Calculated properties

According to SevenNet-l3i5 (machine-learned potential), the neutral C vacancy (V_C) (next to 4 W) in WSiC2 in P3m1 (supercell size: 32 atoms, reference: pure elements) has an energy of formation of -0.47 eV.
At the PBE level, the Co2SrAs2 (101) surface in I4/mmm (11.3-Å-thick slab) shows an average nearest-neighbor distance of 2.455 Å, a distance between the top and bottom atomic planes of the slab of 10.21 Å and a minimum interatomic distance of 2.223 Å.
At the r2SCAN level, Ag incorporated on the Cd sublattice (Ag_Cd) in Ga2CdGeN4 in I-4 (+1.5% (001) epitaxial strain, dopant fraction 1/4) (remark: doubtful: it includes the strain energy of another functional's geometry) shows a substitution energy E_sub of 2.32 eV.
According to r2SCAN, BaTa3O6 in Cm has an average DOS within approximately ±0.4 eV of the Fermi level of 0.316 states/eV per atom.
At the revPBE level, the Cd3Au (111) surface in Pm-3m (7.4-Å-thick slab) shows a vacuum work function of 4.14 eV.
According to revTPSS, ordered Hf0.25Zr0.75O2 in Amm2 has a calculated largest energy gap near the Fermi level of 4.246 eV and a calculated occupied-unoccupied gap of 4.246 eV.
According to LDA, the CoMnB4 (110) surface in Pmm2 (7.1-Å-thick slab) has a vacuum work function of 5.34 eV.
At the r2SCAN level, Zr4CN3 in Pm-3m shows a formation energy of -1.76 eV atom⁻¹.
According to PBE, the neutral Ru vacancy (V_Ru) in RuMnBe4 in P6_3mc (calculated in a cell of 36 atoms) has a mean radial shift ⟨Δr⟩ of the defect's first neighbours (negative if inward) of 0.012 Å and a largest displacement of a host atom of 0.130 Å.
According to PBEsol, AgLiNa3Cl3Br2 in Imm2 has a static k value of 12.8.
At the WC level, dreyerite (VBiO4) (remark: doubtful: it includes the strain energy of another functional's geometry) shows a formation energy of -1.97 eV atom⁻¹.
At the HSE06@PBE level, the AlIn2As3 (100) surface in I-4m2 (8.4-Å-thick slab) shows a CBM depth below vacuum of 3.70 eV.
At the PBE+D3(BJ) level, a sheet of Cu2WS2Se2 in Cmm2 (2 layers) shows a reciprocal of the direction-averaged inverse hole effective mass of 0.545 m_0.
According to AM05, the CoMnVSc (110) surface in P4mm (6.2-Å-thick slab) (remark: doubtful: it includes the strain energy of another functional's geometry) has a surface energy of 2.40 J m⁻².
At the LDA level, the zircon-type YPO4 (110) surface (9.7-Å-thick slab) shows an E_vac − E_VBM of 7.70 eV.
At the PBEsol level, the Ga3In2P2As3 (010) surface in Imm2 (6.1-Å-thick slab) shows a vacuum work function of 4.90 eV.
According to PBE, the neutral Ir vacancy (V_Ir) in C15 Ir2Sc (in the iridium-rich limit, using a cell of 24 atoms) (remark: doubtful: it includes the strain energy of another functional's geometry) has an energy of formation of 1.83 eV.
At the PBEsol level, Ge incorporated on the In sublattice (Ge_In) in In3Li in Pm-3m (1/24 substitution) shows an average DOS within approximately ±0.4 eV of the Fermi level of 0.371 states/eV per atom.
According to LDA, a neutral single vacancy (V_Si) (site 3 of 3) in open-framework Si (Si24) (supercell size: 60 atoms, reference: pure elements) (remark: doubtful: it includes the strain energy of another functional's geometry) has an energy of formation of 3.39 eV.
According to r2SCAN, a (101) film of CuO (about 8 Å thick) has an average DOS within approximately ±0.2 eV of the Fermi level of 0.691 states/eV per atom.
At the PBEsol level, SnZn3Te4 in Pm-3m (remark: doubtful) shows an average DOS within approximately ±0.4 eV of the Fermi level of 0.256 states/eV per atom.
According to r2SCAN, a neutral O vacancy (site 2 of 4) in LiNiP2O7 in C2 (33-atom cell, from the pure elements) has an energy of formation of 0.70 eV.
At the HSE06 level, the SnO2 (100) surface in P4_2/nmc (10.8-Å-thick slab) shows an E_vac − E_VBM of 7.66 eV. In experiments on SnO2 (P42/mnm), the ionisation energy is 7.9 eV.
According to PBE0@PBE, a sheet of In6Se5S in Cm (1 layer) has a calculated Eg of 3.06 eV.
At the PBEsol level, the ordered Si0.5Ge0.5 (0001) surface in R-3m (6.4 Å thick hydrogen-passivated film) shows a calculated min. direct gap of 1.412 eV.
According to PBEsol, HfN in I4/mmm (with -1% equibiaxial strain applied parallel to (001)) has an average DOS within approximately ±0.4 eV of the Fermi level of 0.284 states/eV per atom.
According to PBEsol, Al3Rh in Pm-3m has a volume of 14.2 Å^3/atom.
At the revPBE level, Ge2BiSbTe5 in Cm (remark: doubtful: it includes the strain energy of another functional's geometry) shows a mixing enthalpy with respect to Cm Ge2Sb2Te5 and Cm Ge2Bi2Te5 of 2.622 meV atom⁻¹.
At the AM05 level, AlScO3 in C2/m shows a volume of 11.2 Å^3/atom. When AlScO3 (Pnma) is measured, the volume is 9.30 Å³/atom (293 K, diffraction).
At the LDA level, the C54 TiGe2 (001) surface (11.0-Å-thick slab) shows an average DOS within approximately ±0.2 eV of the Fermi level of 0.774 states/eV per atom.
According to PBE+U, the tetragonal rutile VO2 (001) surface (7.1-Å-thick slab) (remark: doubtful) has a CBM depth below vacuum of 4.98 eV.
According to PET-MAD-S 1.6 (machine-learned potential), SnGeSi4 in Imm2 has an isotropic shear modulus μ (Hill approximation) of 45.03 GPa, a Hill Young's modulus EH of 112.5 GPa, a Poisson's ratio (Voigt–Reuss–Hill average) of 0.249, an empirically estimated Vickers hardness of 6.800 GPa, a longitudinal wave velocity of the polycrystalline aggregate of 6.022 km s⁻¹ and a transverse acoustic velocity vT in polycrystalline form of 3.483 km s⁻¹.